C2H7NO2S (P21/c): theory against experiment

Volume. Experiment gives 9.47 Å³/atom (150 K, diffraction). Calculations give 8.94 Å³/atom with r²SCAN+rVV10.